DFT results

Compound; Space group; System; Functional; Remark; Magnetic moment [μB/atom]; experimental value
NbMo2Co3; #187; -; PBEsol; -; 0.25; -
FeCoC; #10; (1,1) superlattice; PBEsol; -; 0.49; -
Sc4Co3Ga; P4/mmm; -; SOGGA11; -; 0.10; -
Heusler TiCo2Sn; -; -; SOGGA; -; 0.50; saturation moment per atom = 0.5 μB (low temperature compared to Tc, SQUID magnetometry)
YErPd2As2P2; #99; (1,1) superlattice; PBEsol+SOC; -; 0.29; -
LiSmTeSe; #160; (1,1) superlattice; PBEsol+SOC; -; 1.27; -
FePdNi2; #123; -; r²SCAN; -; 1.28; -
Ta4Mn3Fe; #47; -; PBEsol; -; 0.07; -
ZrMnGeC; P-6m2; -; r²SCAN; -; 0.72; -
LaCoSiP; #129; -; HSE06; doubtful: the cells may be in different spin or electronic states, so their differences needn't come from the stated change; 0.13; -
Pt2CoNi2Al3; #160; -; vdW-DF-cx; -; 0.16; -
AmI3 (americium triiodide); #176; -; v2-sregTM; -; 1.50; -
Mn2SSe2; -; two-dimensional structure; r²SCAN; -; 1.60; -
Mo3MnInSnC2; P3m1; 1 + 1 superlattice; HLE17; -; 0.30; -
Co2GaGe; #225; -; WC; -; 0.30; -
inverse Heusler Fe2CoGe; -; -; LDA; -; 1.22; saturation moment per atom = 1.35 μB (polycrystal, 5 K, SQUID magnetometry at 5 T)
CoNi; #129; (2,2) superlattice; PBEsol; -; 1.10; CoNi (Fm-3m): saturation moment per atom = 1.2 μB (extrapolated to 0 K and infinite field, magnetic induction)
TmCd3; #221; -; WC; -; 0.31; -
ordered Co3Al0.5Ga0.5; #129; (2,2) superlattice; LDA; -; 0.85; -
ZrVTe4; #164; (2,2) superlattice; r²SCAN+D3(BJ); -; 0.22; -
FePtNi2; #119; -; r²SCAN; -; 1.24; -
Mn2CoRhZn4; #123; (1,1) superlattice; LDA; -; 1.00; -
Mn4FeCoNi2; #47; (1,1) superlattice; rev-vdW-DF2; doubtful; 0.50; -
FeCoRuGe; #156; (3,3) superlattice; TM; -; 1.25; FeCoRuGe (F-43m): saturation moment per atom = 1.25 μB (5 K, isothermal magnetisation)